Q: What does r2SCAN give for ordered Mg<sub>0.5</sub>Cd<sub>0.5</sub>Sb (P2<sub>1</sub>2<sub>1</sub>2<sub>1</sub>, no. 19)?
A: The bulk modulus is 44 GPa.

Q: What does a learned potential, harmonic, on a structure that the potential relaxed and DFT didn't give for FeTa4O11 (P6322) (element: Fe)?
A: The frequency of the softest zone-centre optic mode with a machine-learning interatomic potential (negative when imaginary) is -40 cm^-1, the ML-potential frequency of the top Gamma-point phonon excluding the LO shift is 938 cm^-1, the lowest cell-doubling zone-boundary phonon frequency (MLIP, imaginary modes shown as negative) is -54 cm^-1, the wavenumber of the largest imaginary mode from a machine-learned force field (written as negative, 0 if absent) is -54 cm^-1 and the maximum phonon frequency (machine-learning potential) is 944 cm^-1.

Task: estimate the r²SCAN+rVV10 result for ZnCN<sub>2</sub> (I-4m2, no. 119).
Answer: cell volume per atom 12.8 A^3/atom
In the lab, ZnCN2 (I-42d) shows a volume of 13.16 Å³/atom (293 K, diffraction).

Task: estimate the HSE06 result for MgZnS2 (I-42d).
Answer: computed lowest direct bandgap 3.88 eV, ρ<sub>calc</sub> 2.99 g cm⁻³ and energy relative to competing phases 19 meV per atom

Q: What does HSE06 give for the titanium tantalum oxide Ti<sub>2</sub>Ta<sub>2</sub>O<sub>9</sub> (C2/m, no. 12) (temperature: 300)?
A: The lattice thermal cond. κ<sub>latt</sub> ∥ c (T = 300 K, HSE06, Boltzmann eq.) is 4.42 W/m-K.

Q: What does MPB, on r²SCAN with the gap of HSE06 give for SnSeS (R3m, no. 160) (remark: the shortest wavelength that was tried)?
A: The shortest wavelength with anomalous dispersion in a waveguide is 1094 nm.

Task: estimate the r2SCAN result for the hafnium titanium tin oxide HfTiSn<sub>2</sub>O<sub>6</sub> (R-3, no. 148).
Answer: ΔE<sub>f</sub> -2.49 eV/atom

Q: What does r²SCAN+rVV10 give for Bi<sub>2</sub>In<sub>3</sub>Sb<sub>4</sub>S<sub>12</sub>Cl<sub>3</sub> (C2/m, no. 12)?
A: The cell volume per atom is 22.9 A^3/atom.

Q: What does r2SCAN give for the (001) face of platinum silicide Pt<sub>5</sub>Si<sub>3</sub> (Fmmm, no. 69)?
A: The electron work function is 4.45 eV.

Q: What does r²SCAN, at 300 K with vibrations give for B3 AlP?
A: The mean atomic volume at T = 300 K (r²SCAN, lattice vibrations included) is 20.69 A^3/atom.

Task: estimate the r²SCAN+U result for the calcium iron molybdenum oxide Ca<sub>2</sub>FeMo<sub>3</sub>O<sub>12</sub> (C2/c, no. 15).
Answer: bulk modulus 90 GPa

Task: estimate the HSE06+D3 result for WMo<sub>3</sub>Se<sub>2</sub>S<sub>6</sub> (R3m, no. 160).
Answer: computed energy band gap 1.15 eV